Simulation summary

compound & symmetry & system & functional & remark & computed minimum direct band gap [eV] & expt. \\
\hline
Cs$_2$TiBr$_5$I & I4mm & +1% biaxial strain in the (110) plane & r2SCAN+rVV10 & - & 1.364 & - \\
CdZnIn$_4$O$_8$ & R3m & +0.8% biaxial strain in the (0001) plane & M08-SO & - & 4.787 & - \\
MgGeN$_2$ (magnesium germanium nitride) & P3m1 & - & HSE & - & 1.478 & MgGeN2 (Pna21): band gap 4.28 eV (film, optical transmittance) \\
RbPbTlBr$_6$ & P312 & +1.5% biaxial strain in the (11-20) plane & evGW0@r2SCAN & - & 3.898 & - \\
K$_2$Na$_2$SeTe & P4mm & - & GGA-PBEsol & - & 1.870 & - \\
InAl4N5 & R-3m & at 12 GPa & r²SCAN & - & 4.210 & Al0.8In0.2N (alloy, P63mc): band gap 4.24 eV (film, along c, 300 K, spectroscopic ellipsometry) \\
Cu$_3$VS$_3$Se & R3m & +1.5% uniaxial strain along [11-20], other dimensions held & r2SCAN+SOC & - & 1.444 & - \\
HfTi$_2$GeC$_4$ & P3m1 & on the lattice of HfTi2SiC4 & r2SCAN50 & - & 3.868 & - \\
Cd$_2$Be$_2$S$_3$Se & Amm2 & at 5 GPa & GGA-PBEsol & - & 1.625 & - \\
Mg$_3$N$_2$ (magnesium nitride) & P6$_3$/mmc & - & HSE & - & 2.548 & Mg3N2 (anti-bixbyite, Ia-3): band gap 2.8 eV \\
Cu2ZnO4 & I41/amd & - & rVV10 & - & 0.524 & - \\
NaIrS$_2$ & P-3m1 & - & rev-vdW-DF2 & - & 1.186 & - \\
tetragonal lead(II) oxide & - & -3% uniaxial strain along [001] & HSE & - & 3.293 & unstrained PbO (P4/nmm): smallest direct gap 2.84 eV (300 K, optical absorption) \\
2H-copper aluminum oxide & P6$_3$/mmc & -3% uniaxial strain along [1-100] & HSE & - & 3.874 & - \\
MgCdO$_2$ & I-42d & at 12 GPa & evGW0@r2SCAN & - & 3.281 & - \\
YSc$_5$WO$_{12}$ & P1 & - & r2SCAN+SOC & - & 3.609 & - \\
Ba$_3$STe$_2$ & P-3m1 & - & GW (G0W0@LDA) & - & 2.891 & - \\
Ca$_2$HgF$_6$ & Immm & +2.4% biaxial strain in the (001) plane & GLLB-SC & - & 6.077 & - \\
LiSrP & P-6m2 & -2.4% biaxial strain in the (11-20) plane & AM05 & - & 1.048 & - \\
Ag$_2$CdGeS$_2$Te$_2$ & Fmm2 & - & r2SCAN+SOC & doubtful: the gap is so narrow that the bands may be crossed or inverted & 0.132 & - \\
Ba$_3$Al$_2$MoO$_9$ & P-3m1 & at 6 GPa & HSE & - & 3.169 & - \\
HgScOSe & C2/m & - & r2SCAN0 & - & 2.952 & - \\
Cs$_2$O (cesium oxide) & Fm-3m & on the lattice of Rb2O & HSE & - & 3.082 & unstrained Cs2O (R-3m): smallest direct gap 2.2 eV (powder, 4.2 K, optical absorption) \\
Ba$_2$ZrGeO$_6$ & Fm-3m & - & revPBE0 & - & 6.528 & - \\